First-principles data

compound  space group  system  lab value  functional  remark  result
Cu₂O  Pn-3m, no. 224  +2.4% equibiaxial strain in (111)  unstrained Cu2O (cuprite, Pn-3m): band gap = 2.17 eV (single crystal, 1.2 K, optical absorption)  GW (G0W0@LDA)  -  computed bandgap energy 1.2 eV
SeSnTe  P3m1, no. 156  -  -  SCAN  -  computed bandgap energy 0.0 eV
NbO₄V  I4₁md, no. 109  -  -  DFT-PBEsol  -  density of states within about 0.4 eV of the Fermi energy 0.406 states/eV per atom; spin polarization near EF 76.56 %; largest on-site spin moment 1.621 μB
Co₆NbTi  P-6m2, no. 187  -  -  DFT-PBEsol  -  lattice parameter a 5.058 angstrom; c-axis length 4.064 angstrom; crystallographic density Dx 9.117 g/cm³; mean NN distance 2.438 angstrom; shortest Ti–X distance (X in the first shell) 2.530 angstrom; d_max from Ti to its first coordination shell 2.538 angstrom
TiWN2  P-6m2  -  -  DFT-PBE  -  density of states within about 0.2 eV of the Fermi energy 0.213 states/eV per atom; mean magnitude of the group velocity on the Fermi surface 2.382 10⁵ m/s
AlSiTi₃  Pm-3m, no. 221  -  -  AM05  -  density of states within about 0.2 eV of the Fermi energy 0.831 states/eV per atom
WAl  Cmmm  -  -  DFT (LDA)  -  atomic volume 15 Å³/atom
Hf₂NbS₈Zr  P-3m1, no. 164  -2% equibiaxial strain in (0001)  -  PBE+D3(BJ)  -  atomic volume 20 Å³/atom
Ga₂InN₆Sc₃  Cm, no. 8  -1.5% equibiaxial strain in (001)  -  DFT-PBEsol  -  d_max from Ga to its first coordination shell 2.253 angstrom; lattice strain Δd/d0 of the (001) planes 1.639 %
O₈Si₃W  Cmmm, no. 65  -  -  PET-OMAD-S (machine-learned potential)  -  bulk modulus B0 276 GPa
Co₃Fe₂Ni₃  P4mm, no. 99  ε = -2.25% along [110], all other strain components zero  -  DFT-PBEsol  -  magnetic moment 1.4 μB/atom
epsilon-InSe  P-6m2  +2% biaxial strain in the (0001) plane, other dimensions held  unstrained InSe (P-6m2): highest zone-centre phonon = 226 cm⁻¹ (Raman scattering)  PET-OMAD-S+D3(BJ) (machine-learned potential)  without LO-TO splitting  highest optical phonon frequency at Γ 218 cm-1
WSSe  P-6m2  +1.6% biaxial strain in the (0001) plane  -  PET-MAD-S 1.6+D3(BJ) (machine-learned potential)  -  atomic volume 20 Å³/atom
Sc3InAlN5  Cm  -  -  DFT-PBEsol  without LO-TO splitting  highest optical phonon frequency at Γ 639 cm-1
Mg₂SSe  P-4m2, no. 115  ε = +1% along [110], all other strain components zero  -  GLLB-SC  -  computed minimum direct energy gap 5.345 eV
As₃Ga₂In  Imm2, no. 44  under uniaxial strain of +3% in the [001] direction  -  DFT-PBE  -  strain energy Es 4.638 meV atom⁻¹; σ (uniaxial, tension positive) 1.987 GPa